Simulation summary

* Zn2PBr, freestanding sheet: hybrid DFT (HSE06) calculated band gap E_g 1.2 eV
* monoclinic PtHfS2Se2 [P2/m]: rev-vdW-DF2 (remark: doubtful: it includes the strain energy of another functional's geometry) E_f -0.9 eV atom⁻¹
* tetragonal Hf3SiO8 [P-4m2]: DFT (PBEsol) ρ 9.233 g/cc, average distance from each atom to its closest neighbor 1.973 angstrom, lattice parameter a 3.452 angstrom, c 10.43 angstrom, avg. NN distance at the Si site (4 neighbors) 1.904 angstrom
* orthorhombic TiZrSr2O6 [Pmm2]: DFT (PBEsol) ρ 5.193 g/cc, average distance from each atom to its closest neighbor 2.072 angstrom, lattice parameter a 4.007 angstrom, b 7.942 angstrom, c 4.123 angstrom, avg. NN distance at the Zr site (6 neighbors) 2.056 angstrom
* trigonal MoWS3Te [P3m1], +1.5% biaxial strain in the (0001) plane: PET-OMAD-S+D3(BJ) (machine-learned potential) E(ε) − E(0) 6.580 meV/atom, average in-plane stress (tensile positive) 3.822 GPa
* monoclinic Os2N3F3 [C2]: DFT (PBEsol) average volume per atom 12 Å³/atom
* monoclinic Al3Ga3P2N4 [Cm]: PET-OMat-S (machine-learned potential) E_f -0.7 eV atom⁻¹
* trigonal ZnCdSSe [P3m1]: PBE0 calculated band gap E_g 2.0 eV; vs expt.: Cd0.5Zn0.5S0.5Se0.5 (wurtzite, P63mc): band gap 2.45 eV (film, 300 K, optical transmission)
* 2H delafossite silver cobalt oxide, +2.25% biaxial strain in the (0001) plane, other dimensions held: DFT (PBEsol) softest optical mode frequency at q = 0 (negative if unstable) 47.16 cm^-1
* hexagonal tungsten disilicide [P6222]: rSCAN (remark: doubtful: the gap is so narrow that the bands may be crossed or inverted) calculated minimum vertical band gap 0.656 eV
* HfTiN2 [P4/mmm]: LAK D(E) averaged from about 0.2 eV below to about 0.2 eV above E_F 0.385 states/eV per atom, average band velocity magnitude at E_F 7.810 10⁵ m/s
* monoclinic CrCoNa2F7 [C2/m]: PBE+U magnetic moment per atom 0.3 μB/atom; vs expt.: CrCoNa2F7 (Imma): saturation moment per atom 0.00491 μB (spontaneous moment, extrapolated to 0 K, magnetisation)
* monoclinic Al3GaMg2O8 [Cm]: PBE0@PBE calculated minimum vertical band gap 5.845 eV
* zinc blende germanium carbide [F-43m], -1% biaxial strain in the (001) plane: DFT (PBEsol) E(ε) − E(0) 2.816 meV/atom, average in-plane stress (tensile positive) -3.750 GPa
* orthorhombic zirconium monosilicide [Cmmm]: DFT (PBE) (remark: without LO-TO splitting) highest-frequency Γ mode without LO–TO splitting 318 cm^-1
* Pb2BiNbO6 [Pmm2], at 6 GPa: r2SCAN+rVV10 average volume per atom 15 Å³/atom
* monoclinic Nb3Si4C5Ge2 [Cm]: DFT (PBE) (remark: doubtful: it includes the strain energy of another functional's geometry) E_f 0.1 eV atom⁻¹
* tetragonal InYBN3 [I4mm]: PET-OMat-S (machine-learned potential) (remark: without LO-TO splitting) highest-frequency Γ mode without LO–TO splitting 1107 cm^-1
* tetragonal SnGeC14 [P-4m2], at 16 GPa: GFN1-xTB (tight binding) calculated band gap E_g 3.8 eV
* hcp Cu [P63/mmc]: GFN1-xTB (tight binding) bulk elastic modulus 73 GPa; vs expt.: Cu (Fm-3m): bulk modulus 137.8 GPa
* BaSrHf2O6 [Fm-3m], -1.2% biaxial strain in the (001) plane: DFT (r2SCAN) (remark: doubtful) E(ε) − E(0) 5.540 meV/atom
* orthorhombic Ti2ZrMoSi4 [Pmmm]: DFT (PBEsol) average volume per atom 15 Å³/atom
* tetragonal Sn4CdS2Te3 [I4mm], at 1 GPa: PET-OMAD-S (machine-learned potential) average volume per atom 27 Å³/atom
* monoclinic InSc4N5 [C2/m]: DFT (PBE) ρ 5.115 g/cc, average distance from each atom to its closest neighbor 2.233 angstrom, lattice parameter a 10.66 angstrom, b 3.230 angstrom, c 7.884 angstrom, conventional-cell β 119.3 degrees
* tetragonal Al3CuLa [I4mm]: revPBE D(E) averaged from about 0.2 eV below to about 0.2 eV above E_F 0.292 states/eV per atom
* monoclinic Ge2Bi2Te5 [Cm], -1% uniaxial strain along [010]: DFT (PBEsol) (remark: doubtful) calculated band gap E_g 0.3 eV
* NiPt [R-3m]: DFT (PBE) magnetic moment per atom 0.5 μB/atom; vs expt.: NiPt (disordered, Fm-3m): saturation moment per atom 0.25 μB (disordered, vibrating sample magnetometer)
* MnCo3PbSi3 [R3]: DFT (PBEsol) lattice parameter a 6.438 angstrom, c 8.418 angstrom, ρ 8.626 g/cc, average distance from each atom to its closest neighbor 2.320 angstrom
* BaPbRu2O6 [I-42m]: DFT (PBE) D(E) averaged from about 0.2 eV below to about 0.2 eV above E_F 0.434 states/eV per atom, degree of spin polarisation around E_F -24.15 %, largest on-site spin moment 1.290 Bohr magnetons
* La2MoAl8 [P4/mmm]: MACE-MPA-0 (machine-learned potential) elastic stiffness constant C44 59.71 GPa
* orthorhombic SiGe [Pmma], +3.6% shear strain between [010] and [100]: GFN1-xTB (tight binding) E(ε) − E(0) 2.895 meV/atom, shear stress component 1.113 GPa
* rhombohedral Zr2BiNaO6 [R3], -1% biaxial strain in the (10-10) plane: DFT (r2SCAN) (remark: without LO-TO splitting) highest-frequency Γ mode without LO–TO splitting 782 cm^-1